Simulation summary

We ran r2SCAN on the Ti2Mn3Si (11-20) surface (P63/mmc) and found that its E_vac − EF is 3.81 eV.
We ran r2SCAN+rVV10 on the (151) surface of LaSnBi (Cmcm) and found that its E_vac − EF is 3.71 eV.
When the Sc2TiN3 (110) surface (I4/mmm) is calculated with r2SCAN, the E_vac − EF is 2.41 eV.
When the (010) surface of NdRhIn2 (Cmcm) is calculated with PBEsol, the E_vac − EF is 3.26 eV.
When the V3Cr2 (110) surface (I4/mmm) is calculated with r2SCAN, the E_vac − EF is 4.67 eV.
When the Y2Ru (100) surface (Pnma) is calculated with r2SCAN, the E_vac − EF is 2.83 eV.
We ran r2SCAN on the HoTiSi (001) surface (P4/nmm) and found that its E_vac − EF is 2.81 eV.
We ran r2SCAN on the Ti4C3O (01-18) surface (R-3m) and found that its E_vac − EF is 3.43 eV.
We ran r2SCAN on the NiPt8 (411) surface (I4/mmm) and found that its E_vac − EF is 5.42 eV.
We ran r2SCAN on the TaFePd6 (112) surface (P4/mmm) and found that its E_vac − EF is 4.85 eV.
When the (11-20) surface of Ti9O2N4 (P-3c1) is calculated with r2SCAN, the E_vac − EF is 3.48 eV.
In the lab, NiAl (CsCl structure (B2), Pm-3m) shows a work function of 4.81 eV ((110) face, photoemission low-energy cutoff). When the CsCl-type nickel monoaluminide (221) surface (non-spin-polarized) is calculated with r2SCAN, the E_vac − EF is 4.61 eV.
When the HfZr5N6 (11-22) surface (P63/mcm) is calculated with PBEsol, the E_vac − EF is 3.66 eV.
We ran r2SCAN on the (110) surface of MnGe (P213) and found that its E_vac − EF is 4.68 eV.
We ran r2SCAN on the (33-1) surface of Ti3CO (C2/c) and found that its E_vac − EF is 3.28 eV.
When the (01-18) surface of Ni3Ir2 (R-3m) is calculated with r2SCAN, the E_vac − EF is 4.91 eV.
When the Fe5Ge2 (31-1) surface (C2/m) is calculated with r2SCAN+rVV10, the E_vac − EF is 4.66 eV.
When the HfVMo (031) surface (Imma) is calculated with r2SCAN, the E_vac − EF is 3.65 eV.
When the epsilon-Hf3N2 (01-12) surface is calculated with r2SCAN, the E_vac − EF is 3.60 eV.
When the CaNi4As2 (211) surface (P42/mnm) (non-spin-polarized) is calculated with r2SCAN, the E_vac − EF is 4.03 eV.
We ran r2SCAN+rVV10 on the NdPtAl3 (110) surface (I4mm) and found that its E_vac − EF is 4.01 eV.
We ran PBEsol on the Ni3Sn4 (112) surface (C2/m) (non-spin-polarized) and found that its E_vac − EF is 4.43 eV.
We ran r2SCAN on the MnFe2Sn3 (010) surface (Cmmm) and found that its E_vac − EF is 4.36 eV.
When the (0001) surface of Ni2Rh7 (P-31m) is calculated with r2SCAN, the E_vac − EF is 5.07 eV.